* hexagonal TaWN2 (space group P-6, No. 174): DFT-HSE06 D(E) averaged from about 0.4 eV below to about 0.4 eV above EF 0.357 states/eV per atom
* trigonal NbHf5C6 (space group P-3m1, No. 164): PET-OMAD-S (machine-learned potential) average volume per atom 12 A^3/atom
* orthorhombic Cs2PdTe2 (space group Immm, No. 71): WC directionally averaged hole effective mass (harmonic mean) 0.626 m₀
* MoPt2-type CrNi2: DFT-r2SCAN average volume per atom 11 A^3/atom
* trigonal BaSr2ZnSi2O8 (space group P-3m1, No. 164): DFT-HSE06 theoretical smallest direct gap 6.492 eV
* Zr2HfNbSe8 (space group C2/m), -1% biaxial strain in the (100) plane: r2SCAN+rVV10 lowest optical phonon frequency at Γ (imaginary shown as negative) 65.52 cm^-1
* Li2YRhO4 (space group P2/m): WC (remark: doubtful) directionally averaged hole effective mass (harmonic mean) 2.541 m₀
* tetragonal ZnGa2Se4 (space group P-42m, No. 111): PET-OMAD-S+D3(BJ) (machine-learned potential) E_f -0.6 eV atom⁻¹
* monoclinic ordered Cd0.2Mg0.2Zn0.6S0.2Te0.8 (space group Cm, No. 8): DFT-HSE06 E_f -0.7 eV atom⁻¹
* tetragonal CaGaN (space group P4/nmm, No. 129): DFT-PBEsol average volume per atom 16 A^3/atom; vs experiment: volume = 16.05 Å³/atom (diffraction)
* tetragonal ordered LiMg0.5Cd0.5Sb (space group P-4m2, No. 115): PET-MAD-S 1.6+D3(BJ) (machine-learned potential) E_f -0.6 eV atom⁻¹
* monoclinic ordered ZnS0.6Te0.4 (space group C2, No. 5), +3% strain along [010], no Poisson relaxation: DFT-PBEsol E(ε) − E(0) 5.477 meV per atom, applied uniaxial stress (σ > 0 for tension) 2.587 GPa
* rhombohedral TlPF6 (space group R-3m, No. 166), biaxial ε∥ = +1.6%, (0001) plane: mBJ+SOC theoretical smallest direct gap 7.397 eV
* monoclinic Ba2MgIn3 (space group Cm, No. 8), at 2 GPa: r2SCAN+D3(BJ)-ATM D(E) averaged from about 0.2 eV below to about 0.2 eV above EF 0.489 states/eV per atom
* rhombohedral Li5Br4F (space group R-3m, No. 166): vdW-DF2 average volume per atom 19 A^3/atom
* orthorhombic TiRuSi (space group Pnma, No. 62): mBEEF D(E) averaged from about 0.4 eV below to about 0.4 eV above EF 0.428 states/eV per atom
* VAuAl (space group P63/mmc): PBEsol+DMFT (remark: not the ground state) maximum dynamically screened moment of a d shell in the paramagnetic state 2.610 μ_B, highest instantaneous on-site magnetic moment of the d electrons 2.992 μ_B
* cubic WO2 (space group Fm-3m, No. 225), biaxial ε∥ = -0.5%, (001) plane: MS-B86bl average volume per atom 10 A^3/atom; vs experiment: unstrained WO2 (P21/c): volume = 11.09 Å³/atom (diffraction)
* orthorhombic Bi2S3, +3.6% [010]/[100] shear strain: HSE06+D3 theoretical smallest direct gap 2.140 eV, E(ε) − E(0) 0.459 meV per atom, shear stress σs 0.157 GPa; vs experiment: Bi2S3 (Pnma): smallest direct gap = 1.7 eV (electrodeposited film)
* hexagonal FeTe (space group P6_3/mmc, No. 194), with the lattice vectors of PdTe: PBEsol+SOC D(E) averaged from about 0.2 eV below to about 0.2 eV above EF 1.547 states/eV per atom, largest atomic spin magnetic moment 2.468 μ_B, largest orbital moment magnitude on any atom 0.102 μ_B; vs experiment: unstrained FeTe (P4/nmm): ordered moment = 2 μB (for Fe, approximate value, slight excess Fe, neutron diffraction)
* monoclinic NbW2CN2 (space group Cm, No. 8): DFT-PBEsol average volume per atom 10 A^3/atom
* tetragonal ZrGaAl2 (space group I4/mmm, No. 139), at 5 GPa: MACE-MPA-0 (machine-learned potential) average volume per atom 16 A^3/atom
* tetragonal PtAu2Zn (space group P4/mmm, No. 123): MACE-MPA-0 (machine-learned potential) lowest optical phonon frequency at Γ (imaginary shown as negative) 69.66 cm^-1
* monoclinic BaZnSn (space group C2/m, No. 12): optB88-vdW (remark: doubtful: it includes the strain energy of another functional's geometry) E_f -0.5 eV atom⁻¹